r2SCAN+rVV10 run on Au3InO6 (R-3m), temperature: 300 finished: lattice thermal conductivity along the c axis at 300 K (BTE, r2SCAN) = 1.79 W/m-K
r2SCAN run on spinel ZnRh₂O₄, temperature: 300 finished: lattice thermal conductivity along the c axis at 300 K (BTE, r2SCAN) = 52.62 W/m-K
r2SCAN run on ZnAs (Pbca), temperature: 300 finished: lattice thermal conductivity along the c axis at 300 K (BTE, r2SCAN) = 3.59 W/m-K; vs measured: thermal conductivity 2 W/(m K) (295 K, total conductivity measured at 2-400 K)
r2SCAN run on tetragonal Zn₄SeS₃ (I-42m), temperature: 300 finished: lattice thermal conductivity along the c axis at 300 K (BTE, r2SCAN) = 23.75 W/m-K